crystal, symmetry, method, formation energy [eV/atom], expt.
alpha-beryllium dihydride, Ibam, revTPSS, -0.12, BeH2 (phase not stated): formation enthalpy -4.6 kcal/mol (298.15 K)
Tl3TaS4, I-43m, PBEsol, -0.63, -
CsCl-type caesium bromide, Pm-3m, r²SCAN, -2.03, formation enthalpy -97.64 kcal/mol (298 K)
Ruddlesden-Popper Ba2ZrS4, -, B3LYP, -2.21, -
cubic dirubidium sulfide, -, "PET-OMat (a learned potential that was trained on PBE), at its own relaxed structure and not DFT's", -1.00, "formation enthalpy -83.2 kcal/mol, or -1.2 eV/atom (298 K)"
Cs2AgSbCl6 double perovskite, Fm-3m, HSEsol, -1.41, -
half-Heusler LiCdP, -, BLYP, -0.54, -
Na3MoO4Cl, P4/nmm, rVV10, -2.19, -
KInS2, C2/c, HSE06+D3, -1.13, -
ScNi, Pm-3m, r2SCAN+rVV10, -0.46, "formation enthalpy -89.3 kJ/mol (give or take 0.024, by direct synthesis calorimetry)"
paraelectric caesium dihydrogen phosphate, -, BEEF-vdW, -1.80, "formation enthalpy -374 kcal/mol, or -2.027 eV/atom (298 K)"
Ce6Si4S17, P-1, BLYP, -1.51, -
LaIn3, Pm-3m, LDA, -0.53, "formation enthalpy -209 kJ/mol (AuCu3 type, 298 K, calorimetry)"
NaCeP2Se6, P21/c, rev-vdW-DF2, -0.74, -
α-cuprous thiocyanate, -, revPBE+D3, 0.27, -
tantalum(IV) chloride, C2/m, r²SCAN, -1.56, "formation enthalpy -705 kJ/mol (monoclinic, 298 K)"